When tetragonal NaInTe2 (I4/mcm, #140) is calculated with DFT-PBEsol, the hole effective mass mh* harmonically averaged over directions is 0.461 m0.

We ran PET-OMAD-S (machine-learned potential) on hexagonal YNi4B (P6/mmm, #191) (+2.4% biaxial strain in the (10-10) plane) and found that its elastic strain energy is 12.60 meV atom⁻¹ and its average in-plane stress (σxx + σyy)/2 (tensile > 0) is 6.911 GPa.

We ran rev-vdW-DF2 on rhombohedral ordered Ge0.2Si0.8C (R3m, #160) (at 1.5 GPa) and found that its relative volume variation is -1.087 %.

When wolframite-type scandium tantalate (+0.8% biaxial strain in the (100) plane) is calculated with PET-OMat-S (machine-learned potential), the elastic strain energy is 1.113 meV atom⁻¹ and the average in-plane stress (σxx + σyy)/2 (tensile > 0) is 1.837 GPa.

When Al2CoNi (P4/mmm) is calculated with DFT-PBE (remark: doubtful), the cell length c is 5.689 Å.

We ran DFT-PBEsol on Zr2FePd3 (R-3m) and found that its calculated band gap is 0.00 eV.

We ran PET-MAD-S 1.6+D3(BJ) (machine-learned potential) on trigonal WCrS2Se2 (P3m1, #156) (-2% biaxial strain in the (0001) plane) (remark: without LO-TO splitting) and found that its ω_max(Γ) is 463 cm-1.

When cubic TaMo3C4 (Pm-3m, #221) is calculated with DFT-PBE, the calculated density is 10.09 g/cc, the average nearest-neighbor distance is 2.199 Å, the unit-cell edge length a is 4.398 Å and the mean Mo-site bond distance (CN = 6) is 2.199 Å.

When GdNiGa2Al2 (Cmcm) is calculated with PBE+U, the volume per atom is 17.6 Å3/atom.

When tetragonal copper(II) oxide (P4_2/mmc, #131) is calculated with PW91, the N(E) within ~0.2 eV of EF is 0.555 states/eV per atom and the average electron speed at the Fermi level is 2.976 10⁵ m/s.

When monoclinic In4NPAs2 (Cm, #8) is calculated with DFT (LDA), the incompressibility is 70 GPa.

We ran SevenNet-0+D3(BJ) (machine-learned potential) on rhombohedral Al4TeSeS2 (R3m, #160) and found that its elastic constant C44 is 7.03 GPa and its Poisson's ratio from the Hill-averaged bulk and shear moduli is 0.287.

When Ruddlesden-Popper Sr2ZrO4 (I4/mmm, #139) is calculated with SevenNet-0 (machine-learned potential) (remark: without LO-TO splitting), the ω_max(Γ) is 584 cm-1.

We ran DFT (LDA) on orthorhombic AlPSe4 (I222, #23) (remark: doubtful: it includes the strain energy of another functional's geometry) and found that its formation enthalpy is -0.32 eV per atom.

When a 2D sheet of manganese trichloride is calculated with DFT (LDA), the net magnetization is 1.00 μB per atom.

We ran BLYP on PdMn (P4/mmm) (remark: doubtful: it includes the strain energy of another functional's geometry) and found that its formation enthalpy is -0.24 eV per atom.

When monoclinic Pt7PdGeSi7 (Pm, #6) is calculated with DFT-PBEsol, the d_min(Si–first shell) is 2.402 Å and the maximum first-shell Si–neighbour separation r_max is 2.890 Å.

Experiment gives unstrained Ag (P63/mmc) a volume of 18.04 Å³/atom (diffraction). When 4H-Ag (P63/mmc) (-0.75% uniaxial strain along [1-100]) is calculated with EAM (force field), the volume per atom is 17.0 Å3/atom.

When tetragonal Na2Mn2AsSb (P4mm, #99) (-0.75% biaxial strain in the (001) plane) is calculated with PET-OMat-S (machine-learned potential) (remark: doubtful: it relaxed to a cell whose proportions differ from the given one's by over 8%), the volume per atom is 20.2 Å3/atom.

Measurements on unstrained GaAs (F-43m) find a volume of 22.59 Å³/atom (diffraction). We ran GFN1-xTB (tight binding) on gallium(III) arsenide (-3% uniaxial strain along [001]) and found that its volume per atom is 23.9 Å3/atom.

When orthorhombic Fe2Co3Pt (Cmmm, #65) is calculated with DFT-PBEsol, the N(E) within ~0.2 eV of EF is 0.864 states/eV per atom, the degree of spin polarisation around EF is -63.79 % and the largest atomic spin magnetic moment is 2.728 μB.

In the lab, HfGeO4 (I41/a) shows a volume of 10.34 Å³/atom (diffraction). When HfGeO4 (R-3m) is calculated with DFT-PBEsol, the volume per atom is 9.9 Å3/atom.

We ran DFT-PBEsol on orthorhombic BiVN2F2 (Cmmm, #65) and found that its N(E) within ~0.2 eV of EF is 0.440 states/eV per atom, its degree of spin polarisation around EF is 31.86 % and its largest atomic spin magnetic moment is 0.941 μB.

We ran DFT-PBEsol on one-dimensional long-period superstructure PdCu3 (P4/mmm, #123) (at 3 GPa) and found that its relative volume variation is -1.571 %.